formula  space group  case  expt.  functional  remark  result
RbLiGeF6  P312  -  -  r2SCAN meta-GGA  -  mean electron effective mass 0.66 electron masses
AuAsO2  No. 11  ε_biax = +1.6% in the (001) plane  -  DFT (PBEsol)  doubtful  static dielectric constant 47.8
ordered Sn0.125Si0.875  No. 35  -  -  DFT (PBEsol)  without LO-TO splitting  highest zone-center phonon frequency 504 cm⁻¹
Nb3V2Cr  No. 65  -  -  HSEsol  -  lowest optical phonon at the zone centre (negative if imaginary) 117.3 cm⁻¹
ordered Hg0.5Mg0.5Se  No. 26  ε_biax = +1.2% in the (001) plane  -  HSE06 hybrid DFT  -  longest distance from Hg to its first shell of neighbours 2.685 Å; strain normal to the (001) plane -0.987 %
NbMoPt4  No. 47  -  -  r2SCAN meta-GGA  without LO-TO splitting  highest zone-center phonon frequency 212 cm⁻¹
HfZrSb  C2/c  -  -  r2SCAN meta-GGA  -  density 9.719 g/cm³; mean distance to the nearest neighbour 2.916 Å; lattice constant a 5.840 Å; lattice constant b 15.69 Å; lattice constant c 5.842 Å; β of the conventional cell 90.60 °
GaPSSe3  P1  +1.5% biaxial strain in the (001) plane  -  HSE06 hybrid DFT  -  calculated smallest direct gap 2.934 eV
Cu2PbTe3  No. 44  -  -  rev-vdW-DF2  doubtful: the pseudopotential, basis or grid may have caused an error; without LO-TO splitting  highest zone-center phonon frequency 221 cm⁻¹
silica (SiO2)  No. 82  -  SiO2 (P3221): volume 12.55 Å³/atom (diffraction)  HSE06 hybrid DFT  -  volume 16.3 Å³ per atom
Cd6SSeTe4  No. 156  -  -  DFT (PBEsol)  -  formation energy -0.43 eV per atom
La4Cu2AuGe  Pmm2  -  -  DFT (PBEsol)  -  density 7.895 g/cm³; mean distance to the nearest neighbour 2.884 Å; lattice constant a 4.153 Å; lattice constant b 4.337 Å; lattice constant c 11.12 Å; mean distance from Au to its 9 nearest neighbours 3.051 Å
ScIn2N3  No. 164  ε_biax = -2.25% in the (0001) plane  -  SevenNet-0 (machine-learned potential)  -  volume 12.2 Å³ per atom
In3RhGa2  No. 71  in the unit cell of Mg3RhGa2  -  r2SCAN meta-GGA  without LO-TO splitting  highest zone-center phonon frequency 216 cm⁻¹
zinc-blende cadmium sulfide  -  ε_biax = +3% in the (111) plane  -  r2SCAN meta-GGA  -  energy relative to the unstrained cell 13.15 meV/atom; mean in-plane stress, positive in tension 2.874 GPa
V3Mo  No. 225  -  -  DFT (PBEsol)  -  density of states within about 0.2 eV of the Fermi level 1.402 states/eV per atom; mean Fermi velocity 4.258 10⁵ m/s